| crystal | symmetry | case | method | result | measured |
|---|---|---|---|---|---|
| tetragonal Pd₂AuZn₃ | P4/mmm, No. 123 | +1.5% biaxial strain in the (001) plane | r2SCAN | a-axis lattice constant 2.995 angstrom; lattice parameter c 9.744 angstrom; density 11.52 g/cm3; average nearest-neighbour interatomic distance 2.651 angstrom; shortest bond length from Au to its first coordination sphere 2.740 angstrom; maximum first-shell bond length around gold 2.995 angstrom | - |
| orthorhombic SrPb₂F₆ | Immm, No. 71 | - | r2SCAN | a-axis lattice constant 4.157 angstrom; b-axis lattice constant 5.881 angstrom; lattice parameter c 12.46 angstrom; density 6.715 g/cm3; average nearest-neighbour interatomic distance 2.524 angstrom | - |
| monoclinic SbSI | C2/m, No. 12 | - | r2SCAN+D3(BJ) | a-axis lattice constant 12.70 angstrom; b-axis lattice constant 4.073 angstrom; lattice parameter c 8.911 angstrom; density 5.084 g/cm3; average nearest-neighbour interatomic distance 2.688 angstrom; lattice parameter β (conventional cell) 127.3 ° | SbSI (Pnma): density = 5.33 g/cm³ (308 K, X-ray) |
| tetragonal Sr₂AlBiO₆ | I4/m, No. 87 | - | HSE06 | a-axis lattice constant 5.559 angstrom; lattice parameter c 8.030 angstrom; density 6.788 g/cm3; average nearest-neighbour interatomic distance 2.073 angstrom | - |
| hexagonal VSi₂ | - | - | r2SCAN | a-axis lattice constant 4.532 angstrom; lattice parameter c 6.321 angstrom; density 4.746 g/cm3; average nearest-neighbour interatomic distance 2.472 angstrom | a = 4.562 Å (hexagonal), density = 4.7 g/cm³ (hexagonal) |
| tetragonal Ti₃HfCN₃ | P4/mmm, No. 123 | - | r2SCAN | a-axis lattice constant 4.333 angstrom; lattice parameter c 4.379 angstrom; density 7.596 g/cm3; average nearest-neighbour interatomic distance 2.167 angstrom | - |
| tetragonal Mn₃FeNi₂ | P4/mmm, No. 123 | +1.5% biaxial strain in the (110) plane | r2SCAN | a-axis lattice constant 2.916 angstrom; lattice parameter c 8.876 angstrom; density 7.437 g/cm3; average nearest-neighbour interatomic distance 2.517 angstrom; shortest bond length from Ni to its first coordination sphere 2.501 angstrom; maximum first-shell bond length around nickel 3.006 angstrom | - |
| rhombohedral GaAl₃BAs₅ | R3m, No. 160 | +0.75% biaxial strain in the (0001) plane | HSE06 | a-axis lattice constant 3.927 angstrom; lattice parameter c 48.00 angstrom; density 4.166 g/cm3; average nearest-neighbour interatomic distance 2.349 angstrom; shortest bond length from As to its first coordination sphere 2.073 angstrom; maximum first-shell bond length around arsenic 2.469 angstrom | - |
| rhombohedral CaNi₄O₈ | R-3m, No. 166 | +1.5% biaxial strain in the (0001) plane | r2SCAN | a-axis lattice constant 5.742 angstrom; lattice parameter c 16.52 angstrom; density 4.253 g/cm3; average nearest-neighbour interatomic distance 1.930 angstrom; shortest bond length from Ca to its first coordination sphere 2.368 angstrom; maximum first-shell bond length around calcium 2.368 angstrom | - |
| tetragonal GaP | P4₂/mnm, No. 136 | - | r2SCAN | a-axis lattice constant 6.655 angstrom; lattice parameter c 3.859 angstrom; density 3.913 g/cm3; average nearest-neighbour interatomic distance 2.342 angstrom; average distance from Ga to its 4 nearest neighbors 2.366 angstrom | GaP (zincblende, F-43m): density = 4.13 g/cm³ (300 K) |
| hexagonal Ca₂NI | P6₃/mmc, No. 194 | at 0.5 GPa | r2SCAN | a-axis lattice constant 3.795 angstrom; lattice parameter c 14.46 angstrom; density 4.071 g/cm3; average nearest-neighbour interatomic distance 2.687 angstrom | - |
| tetragonal SrHgIn₂Ge | I4mm, No. 107 | -0.8% biaxial strain in the (110) plane | PBEsol | a-axis lattice constant 4.719 angstrom; lattice parameter c 11.59 angstrom; density 7.602 g/cm3; average nearest-neighbour interatomic distance 2.875 angstrom; shortest bond length from In to its first coordination sphere 2.831 angstrom; maximum first-shell bond length around indium 2.876 angstrom | - |
| tetragonal Mg₃ZnZr₄Bi₄ | I4mm, No. 107 | - | r2SCAN | a-axis lattice constant 6.219 angstrom; lattice parameter c 14.97 angstrom; density 7.679 g/cm3; average nearest-neighbour interatomic distance 2.954 angstrom | - |
| orthorhombic NiSbO₂ | C222₁, No. 20 | +2% uniaxial strain along [100] | r2SCAN | a-axis lattice constant 5.275 angstrom; b-axis lattice constant 8.541 angstrom; lattice parameter c 4.872 angstrom; density 6.429 g/cm3; average nearest-neighbour interatomic distance 2.018 angstrom; shortest bond length from O to its first coordination sphere 2.016 angstrom | - |
| C2Cl4S2 | P21/c | at 6 GPa | r2SCAN+D3(BJ) | a-axis lattice constant 6.061 angstrom; b-axis lattice constant 5.441 angstrom; lattice parameter c 8.423 angstrom; density 2.776 g/cm3; average nearest-neighbour interatomic distance 1.775 angstrom; shortest bond length from S to its first coordination sphere 1.810 angstrom | - |
| triclinic Li₂CaMgBr₄Cl₂ | P1, No. 1 | +1% uniaxial strain along [010] | r2SCAN | a-axis lattice constant 6.693 angstrom; b-axis lattice constant 6.870 angstrom; lattice parameter c 7.338 angstrom; density 3.130 g/cm3; average nearest-neighbour interatomic distance 2.559 angstrom; shortest bond length from Ca to its first coordination sphere 2.704 angstrom | - |
| rhombohedral ScIn₃AlN₅ | R3m, No. 160 | - | HSE06 | a-axis lattice constant 3.421 angstrom; lattice parameter c 42.11 angstrom; density 5.676 g/cm3; average nearest-neighbour interatomic distance 2.060 angstrom; shortest bond length from Al to its first coordination sphere 1.875 angstrom; maximum first-shell bond length around aluminum 2.050 angstrom | - |
| trigonal InMnGaF₆ | P312, No. 149 | -3% biaxial strain in the (0001) plane | HSE06 | a-axis lattice constant 5.299 angstrom; density 3.910 g/cm3; maximum first-shell bond length around fluorine 2.103 angstrom | - |
| orthorhombic LaNbO₄ | Cmc2₁, No. 36 | - | r2SCAN | a-axis lattice constant 3.947 angstrom; b-axis lattice constant 14.64 angstrom; lattice parameter c 5.682 angstrom; density 5.984 g/cm3; average nearest-neighbour interatomic distance 2.016 angstrom | LaNbO4 (monoclinic, C2/c): density = 5.906 g/cm³ (powder, X-ray density, XRD unit cell) |
| tetragonal B₇N₄P₃ | I-4m2, No. 119 | at 1.5 GPa | r2SCAN | a-axis lattice constant 2.846 angstrom; lattice parameter c 28.00 angstrom; density 3.290 g/cm3; average nearest-neighbour interatomic distance 1.727 angstrom; shortest bond length from N to its first coordination sphere 1.655 angstrom; maximum first-shell bond length around nitrogen 1.665 angstrom | - |
| paramontroseite VO₂ | - | - | r2SCAN | a-axis lattice constant 9.285 angstrom; b-axis lattice constant 2.835 angstrom; lattice parameter c 4.808 angstrom; density 4.353 g/cm3; average nearest-neighbour interatomic distance 1.845 angstrom; shortest bond length from O to its first coordination sphere 1.835 angstrom | a = 9.39, b = 2.93, c = 4.89 Å (diffraction, on the paper's own axes), density = 4 g/cm³ (paramontroseite, orthorhombic) |
| tetragonal ordered MgS₀.₄Te₀.₆ | I-4m2, No. 119 | - | r2SCAN | a-axis lattice constant 4.397 angstrom; lattice parameter c 29.77 angstrom; density 3.280 g/cm3; average nearest-neighbour interatomic distance 2.634 angstrom; shortest bond length from Mg to its first coordination sphere 2.490 angstrom; maximum first-shell bond length around magnesium 2.776 angstrom | - |
| monoclinic Cu₄Zr₂Se₃S₃ | Cm, No. 8 | -4.5% biaxial strain in the (001) plane | r2SCAN | a-axis lattice constant 18.20 angstrom; b-axis lattice constant 3.640 angstrom; lattice parameter c 6.943 angstrom; density 5.582 g/cm3; average nearest-neighbour interatomic distance 2.319 angstrom; shortest bond length from S to its first coordination sphere 2.243 angstrom | - |
| orthorhombic TiNbGaAl | Pmmm, No. 47 | +1% biaxial strain in the (100) plane | r2SCAN | a-axis lattice constant 3.852 angstrom; b-axis lattice constant 4.044 angstrom; lattice parameter c 4.129 angstrom; density 6.132 g/cm3; average nearest-neighbour interatomic distance 2.792 angstrom; shortest bond length from Al to its first coordination sphere 2.792 angstrom | - |
| beta-HfMo₂O₈ | C2/c, No. 15 | -1.5% uniaxial strain along [100] | HSE06 | a-axis lattice constant 11.16 angstrom; b-axis lattice constant 8.116 angstrom; lattice parameter c 7.451 angstrom; density 5.779 g/cm3; average nearest-neighbour interatomic distance 1.815 angstrom; shortest bond length from Mo to its first coordination sphere 1.659 angstrom | HfMo2O8 (C2/c): a = 11.414, b = 7.91, c = 7.439 Å (powder X-ray diffraction, on the paper's own axes) |
| rhombohedral CdZn₄S₃Te₂ | R3m, No. 160 | -1.5% biaxial strain in the (11-20) plane | HSE06 | a-axis lattice constant 4.075 angstrom; lattice parameter c 49.67 angstrom; density 4.987 g/cm3; average nearest-neighbour interatomic distance 2.404 angstrom; shortest bond length from Zn to its first coordination sphere 2.312 angstrom; maximum first-shell bond length around zinc 2.631 angstrom | - |
| orthorhombic In₄BSb₅ | Imm2, No. 44 | +0.5% biaxial strain in the (001) plane | r2SCAN | a-axis lattice constant 4.448 angstrom; b-axis lattice constant 22.43 angstrom; lattice parameter c 6.294 angstrom; density 5.706 g/cm3; average nearest-neighbour interatomic distance 2.625 angstrom; shortest bond length from In to its first coordination sphere 2.797 angstrom | - |
| trigonal TiSi₃C₄ | P3m1, No. 156 | at 5 GPa | r2SCAN | a-axis lattice constant 3.102 angstrom; lattice parameter c 10.32 angstrom; density 3.478 g/cm3; average nearest-neighbour interatomic distance 1.892 angstrom; shortest bond length from Si to its first coordination sphere 1.865 angstrom; maximum first-shell bond length around silicon 1.893 angstrom | - |
| monoclinic Cu₂ZrTe₃ | C2/m, No. 12 | at 2 GPa | r2SCAN | a-axis lattice constant 20.24 angstrom; b-axis lattice constant 4.043 angstrom; lattice parameter c 7.237 angstrom; density 6.816 g/cm3; average nearest-neighbour interatomic distance 2.609 angstrom; shortest bond length from Zr to its first coordination sphere 2.759 angstrom | - |
| rhombohedral CsK₂Cu₃As₂ | R-3m, No. 166 | - | r2SCAN | a-axis lattice constant 5.856 angstrom; lattice parameter c 20.99 angstrom; density 4.407 g/cm3; average nearest-neighbour interatomic distance 2.777 angstrom; shortest bond length from Cu to its first coordination sphere 2.336 angstrom; maximum first-shell bond length around copper 2.336 angstrom | - |
| orthorhombic SrMgZn₂F₈ | Cmmm, No. 65 | +0.8% biaxial strain in the (001) plane | r2SCAN | a-axis lattice constant 6.746 angstrom; b-axis lattice constant 7.088 angstrom; lattice parameter c 6.607 angstrom; density 4.149 g/cm3; average nearest-neighbour interatomic distance 2.055 angstrom; shortest bond length from Zn to its first coordination sphere 1.980 angstrom | - |
| tetragonal Cs₂O₈IBr | I-4m2, No. 119 | +1.5% biaxial strain in the (001) plane | r2SCAN | a-axis lattice constant 5.963 angstrom; lattice parameter c 14.61 angstrom; density 3.840 g/cm3; average nearest-neighbour interatomic distance 1.936 angstrom; shortest bond length from I to its first coordination sphere 1.775 angstrom; maximum first-shell bond length around iodine 1.775 angstrom | - |